Ir4Rh5 (I4/mmm); PET-OMat-S (machine-learned potential); energy of formation: -0.02 eV per atom
Ag4CuZn5 (P4/mmm), (110) slab, thickness t = 8.3 Å; r2SCAN+SOC (remark: doubtful: it includes the strain energy of another functional's geometry); surface energy: 1.07 J/m²
NiAgF2 (R-3m); PBEsol; mean Fermi velocity: 2.668 10⁵ m/s; largest spin moment on one atom: 1.605 μB
indium monotelluride (InTe) (R-3m), nanosheet, 1 layer thick; vdW-DF2; ionization potential: 5.73 eV
RbAlPH (P63mc); HSE06; calculated widest gap near the Fermi level: 2.974 eV; calculated gap between filled and empty levels: 2.974 eV
strontium pyrovanadate (Sr2V2O7), thin film exposing the (110) face, roughly 12 angstroms thick, using the ordered phase's crystallographic axes, outermost oxygen atoms replaced by sulfur; HISS; calculated smallest direct gap: 4.045 eV
AgPS4 (P-1), V_S⁰ (site 2 of 4), relative to the pure elements, supercell of 36 atoms; r2SCAN+D4 (remark: doubtful); defect formation energy: 0.90 eV
Pb2SSe (P4mm), N_S, on 1 of 8 sublattice sites; optB88-vdW (remark: doubtful: it includes the strain energy of another functional's geometry); substitution energy: 3.43 eV
KNa2Au3AsP (R3m); r2SCAN; bulk modulus: 34 GPa
Ca2RhF8 (C2/m); SevenNet-l3i5 (machine-learned potential); shear modulus (Hill average): 21.74 GPa; Young's modulus (Hill average): 58.26 GPa; Poisson's ratio (Hill average): 0.340; longitudinal speed of sound in a polycrystal: 5.009 km/s; transverse speed of sound in a polycrystal: 2.468 km/s; elastic Debye temperature: 340.9 K
AgNiS2 (P63/mmc), (11-20) slab, thickness t = 5.0 Å; SG4; density of states within about 0.2 eV of the Fermi level: 0.554 states/eV per atom
Ti3WIr2 (P4/mmm), (101) slab, thickness t = 8.8 Å; PBEsol; density of states within about 0.2 eV of the Fermi level: 0.995 states/eV per atom
Y5PtTe4 (Fmmm), Sc_Y (next to 6 Te), on 1 of 15 sublattice sites; r2SCAN; lattice constant a: 6.021 Å; lattice constant b: 6.026 Å; lattice constant c: 31.06 Å; change in volume per atom: -0.796 %
1T-PtS2 (P-3m1); rev-vdW-DF2; volume: 18.1 Å³ per atom [lab value: volume 18.26 Å³/atom (diffraction)]
Pd3Pt2NiGe3 (Pm), Zn_Pt (4-fold site), on 1 of 8 sublattice sites; TM; density of states within about 0.4 eV of the Fermi level: 0.214 states/eV per atom
CsRbLi2Br4 (Amm2), Se_Br (site 2 of 3), on 1 of 16 sublattice sites; r2SCAN; net spin moment of the cell: 1 μB; largest spin moment on one atom: 0.624 μB
AsP3 (Cm); r2SCAN+D3(BJ); lattice constant a: 10.83 Å; lattice constant b: 3.347 Å; lattice constant c: 5.795 Å; density: 3.138 g/cm³; mean distance to the nearest neighbour: 2.274 Å; β of the conventional cell: 122.3 °
MgBi2O4 (C2/m), (010) slab, thickness t = 6.7 Å; HSEsol; calculated smallest direct gap: 3.346 eV
Au4Ag3Bi (Pmma); r2SCAN; lattice constant a: 9.532 Å; lattice constant b: 6.263 Å; lattice constant c: 5.084 Å
ZrTi3O8 (Cm); PBEsol; energy of mixing from TiO2 and ZrO2 in the C2/m structure: 15.19 meV/atom
Gd2BiO2 (I4/mmm), (100) surface, 5.8 Å film; r2SCAN; surface energy: 1.02 J/m²
AuZn (P213); PET-OMat-S (machine-learned potential); volume: 16.5 Å³ per atom [lab value: AuZn (Pm-3m): volume 15.48 Å³/atom (diffraction)]
Y2Cu4SnGe3 (C222); r2SCAN; density of states within about 0.4 eV of the Fermi level: 0.307 states/eV per atom
CoPdNi (C2/m); r2SCAN+rVV10; net moment: 1.02 μB per atom